When Al-site Ga (site 2 of 3) in InAl3P3As (space group No. 1) (substituted fraction x = 1/12) is calculated with HSE06, the theoretical widest gap near the Fermi level is 2.156 eV and the theoretical gap between filled and empty levels is 2.156 eV. When Mg substituting for Ga in a sheet of InGaSSe (1 in 9) is calculated with HSE06, the theoretical widest gap near the Fermi level is 1.277 eV, the theoretical gap between filled and empty levels is 1.277 eV, the net spin moment of the cell is 1 μB and the largest spin moment on one atom is 0.171 μB. We ran r2SCAN on Si-site vanadium in 3C-SiC (12.5% V doping) and found that its theoretical widest gap near the Fermi level is 1.486 eV and its theoretical gap between filled and empty levels is 0.000 eV. When undoped SiC (3C, F-43m) is measured, the band gap is 2.39 eV (298 K). When S-site Sb in BaLa2S4 (space group No. 122) (substituted fraction x = 1/16) is calculated with HSE06, the theoretical widest gap near the Fermi level is 0.657 eV, the theoretical gap between filled and empty levels is 0.648 eV, the net spin moment of the cell is 1 μB and the largest spin moment on one atom is 0.369 μB. When Be-site Bi in B3 BeS (12.5% Bi doping) is calculated with BEEF-vdW, the theoretical widest gap near the Fermi level is 0.951 eV and the theoretical gap between filled and empty levels is 0.000 eV. Measurements on undoped BeS (F-43m) find a band gap of 5.5 eV. When Au substituting for Te in InSiTe3 (space group P-31m) (1 in 18) is calculated with HSE06, the theoretical widest gap near the Fermi level is 0.463 eV and the theoretical gap between filled and empty levels is 0.000 eV. When Ge-site Ti in chalcopyrite ZnGeP2 (substituted fraction x = 1/8) is calculated with r²SCAN0, the theoretical widest gap near the Fermi level is 2.394 eV and the theoretical gap between filled and empty levels is 2.394 eV. Experiment gives undoped ZnGeP2 (I-42d) a band gap of 2.05 eV (experimental pseudodirect gap quoted from Landolt-Börnstein). We ran PBEsol on Ge-site Ga (site 1 of 2) in Ge3Si3N8 (space group No. 143) (substituted fraction x = 1/6) and found that its theoretical widest gap near the Fermi level is 3.481 eV and its theoretical gap between filled and empty levels is 0.000 eV. We ran TASK on a neutral Sn interstitial in ZnSnSi2O7 (space group C2/c) (44-atom cell) and found that its theoretical widest gap near the Fermi level is 2.753 eV and its theoretical gap between filled and empty levels is 2.753 eV. When Ag2SnSiTe4 (space group No. 42) is calculated with RS-DDH, the theoretical widest gap near the Fermi level is 0.622 eV and the theoretical gap between filled and empty levels is 0.622 eV. We ran HSE06 on Ga-site Ge in InGaPSb (space group No. 156) (11.1% Ge doping) and found that its theoretical widest gap near the Fermi level is 0.535 eV and its theoretical gap between filled and empty levels is 0.000 eV. When Fe substituting for V (10-fold site) in SrV3O7 (space group Pmmn) (1 in 12) is calculated with PBEsol (remark: doubtful: the moment doesn't fit the electron count, so bands are partly filled on this k-mesh), the theoretical widest gap near the Fermi level is 0.370 eV and the theoretical gap between filled and empty levels is 0.000 eV. We ran HSE06 on a neutral Ba-site vacancy (10-fold site) in Ba3VO5 (space group No. 140) (periodic cell with 36 atoms) and found that its theoretical widest gap near the Fermi level is 2.136 eV, its theoretical gap between filled and empty levels is 2.136 eV, its net spin moment of the cell is 2 μB and its largest spin moment on one atom is 0.757 μB. When CaAl2B2O7 (space group No. 155) is calculated with HSE06, the theoretical widest gap near the Fermi level is 6.506 eV and the theoretical gap between filled and empty levels is 6.506 eV. When CaMg2MnSe4 (space group No. 69) is calculated with DSH, the theoretical widest gap near the Fermi level is 2.532 eV, the theoretical gap between filled and empty levels is 2.532 eV and the largest spin moment on one atom is 4.692 μB. When hexagonal YGaO3 (space group No. 185) is calculated with r²SCAN+rVV10, the theoretical widest gap near the Fermi level is 3.635 eV and the theoretical gap between filled and empty levels is 3.635 eV. When MnCr2Se4 (space group No. 227) is calculated with r²SCAN0, the theoretical widest gap near the Fermi level is 1.767 eV, the theoretical gap between filled and empty levels is 1.767 eV and the largest spin moment on one atom is 4.501 μB. When SiO2 (space group No. 1) is calculated with DSH, the theoretical widest gap near the Fermi level is 11.20 eV and the theoretical gap between filled and empty levels is 11.20 eV. Measurements on SiO2 (phase not stated) find a band gap of 9.0 eV (indirect). When In5Al3As2Sb6 (space group No. 6) is calculated with r2SCAN, the theoretical widest gap near the Fermi level is 0.379 eV and the theoretical gap between filled and empty levels is 0.379 eV. When Pb substituting for Cu (site 2 of 2) in Cu2ZnSiS4 (space group Pc) (1 in 8) is calculated with HSE06, the theoretical widest gap near the Fermi level is 1.996 eV and the theoretical gap between filled and empty levels is 0.000 eV. Measurements on undoped Cu2ZnSiS4 (phase not stated) find an optical gap of 3.25 eV (300 K, unpolarized light, optical absorption). We ran r²SCAN0 on a neutral Ge-site vacancy in CaIrO3-type MnGeO3 (periodic cell with 30 atoms) (remark: not the ground state) and found that its theoretical widest gap near the Fermi level is 2.921 eV, its theoretical gap between filled and empty levels is 2.921 eV, its net spin moment of the cell is 26 μB and its largest spin moment on one atom is 4.631 μB. We ran HSE06 on InGa2AlAs4 (space group I-42m) and found that its theoretical widest gap near the Fermi level is 1.318 eV and its theoretical gap between filled and empty levels is 1.318 eV. When Zn2Mo3O8 (space group No. 186) is calculated with MGGAC (remark: doubtful: this method may have relaxed the cell to another structure than the given one), the theoretical widest gap near the Fermi level is 0.995 eV and the theoretical gap between filled and empty levels is 0.995 eV. Experiment gives it a band gap of 1.9 eV. When S substituting for Se (site 2 of 2) in InAlSe2 (space group Cc) (1 in 16) is calculated with r2SCAN, the theoretical widest gap near the Fermi level is 1.522 eV and the theoretical gap between filled and empty levels is 1.522 eV.